With PBEsol, we obtain for Ba4As3 [I-43d] (-1.5% uniaxial strain along [001]) a mass density of 5.456 g cm⁻³, an avg. NN distance r_NN of 3.247 Å, a smallest first-neighbour distance of barium of 3.240 Å, a longest Ba–neighbour distance in the first coordination sphere of 3.798 Å and an average transverse strain of 0.346 %.
With PBE, we obtain for monoclinic MgMnO₂ (magnesium manganese oxide) [Cm] (remark: not the ground state) a mass density of 4.136 g cm⁻³, an avg. NN distance r_NN of 2.053 Å, a unit-cell edge length a of 5.778 Å, a b-axis length of 2.941 Å, a c-axis lattice parameter of 5.261 Å and an angle β between the conventional lattice vectors a and c of 92.73 degrees.
With r2SCAN, we obtain for HfVTi2O8 [Pmm2] a mass density of 6.240 g cm⁻³, an avg. NN distance r_NN of 1.921 Å, a unit-cell edge length a of 3.382 Å, a b-axis length of 3.434 Å and a mean distance between the vanadium site and the 4 closest atoms of 1.902 Å.
With PBEsol, we obtain for orthorhombic Ta₃VS₁₀ (tantalum vanadium sulfide) [Amm2] a mass density of 4.005 g cm⁻³, an avg. NN distance r_NN of 2.234 Å, a unit-cell edge length a of 8.216 Å, a b-axis length of 8.238 Å, a c-axis lattice parameter of 11.20 Å and a S-site bond distance averaged over the first neighbor shell of 2.319 Å.
With PBE+D3(BJ), we obtain for ZrSnTe4 [P2/m] a mass density of 6.537 g cm⁻³, an avg. NN distance r_NN of 2.904 Å, a unit-cell edge length a of 6.349 Å, a b-axis length of 3.919 Å, a c-axis lattice parameter of 7.353 Å and an angle β between the conventional lattice vectors a and c of 90.64 degrees.
Calculations on tetragonal RuPtIr₄Si₆ (ruthenium platinum iridium silicide) [I-42m] with LDA yield a mass density of 11.07 g cm⁻³, an avg. NN distance r_NN of 2.445 Å and a mean distance between the iridium site and the 8 closest atoms of 2.490 Å.
With PBE, we obtain for tetragonal Ta₂CrB₂ (tantalum chromium boride) [P4/mbm] a mass density of 12.67 g cm⁻³, an avg. NN distance r_NN of 2.180 Å, a unit-cell edge length a of 5.934 Å, a c-axis lattice parameter of 3.243 Å and a mean distance between the tantalum site and the 6 closest atoms of 2.400 Å. When it is measured, a = 5.905, c = 3.231 Å (powder, experimental cell quoted from ICSD 613557).
Calculations on orthorhombic YGaN₂ (yttrium gallium nitride) [Pmc2₁] with PBEsol yield a mass density of 5.456 g cm⁻³, an avg. NN distance r_NN of 2.018 Å, a unit-cell edge length a of 3.501 Å, a b-axis length of 6.282 Å, a c-axis lattice parameter of 5.166 Å and a mean distance between the yttrium site and the 4 closest atoms of 2.251 Å.
Calculations on Cr3Si [Pm-3n] with PBE yield a mass density of 6.652 g cm⁻³, an avg. NN distance r_NN of 2.323 Å, a unit-cell edge length a of 4.513 Å and a mean distance between the chromium site and the 14 closest atoms of 2.622 Å. Measurements on it find a density of 6.45 g/cm³ and a = 4.56 Å.
Calculations on tetragonal Hf₃SnO₈ (hafnium tin oxide) [P-4m2] with PBEsol yield a mass density of 9.846 g cm⁻³, an avg. NN distance r_NN of 2.045 Å, a unit-cell edge length a of 3.556 Å, a c-axis lattice parameter of 10.43 Å and a mean distance between the tin site and the 4 closest atoms of 2.055 Å.
Calculations on trigonal CdHgSeTe [P3m1] with PBE yield a mass density of 6.476 g cm⁻³, an avg. NN distance r_NN of 2.735 Å, a unit-cell edge length a of 4.550 Å, a c-axis lattice parameter of 7.431 Å and a mean distance between the mercury site and the 4 closest atoms of 2.788 Å.
Calculations on tetragonal thallium(III) arsenate [I-4] with PBEsol yield a mass density of 5.287 g cm⁻³, an avg. NN distance r_NN of 1.791 Å, a unit-cell edge length a of 5.819 Å, a c-axis lattice parameter of 6.369 Å and a mean distance between the thallium site and the 4 closest atoms of 2.151 Å.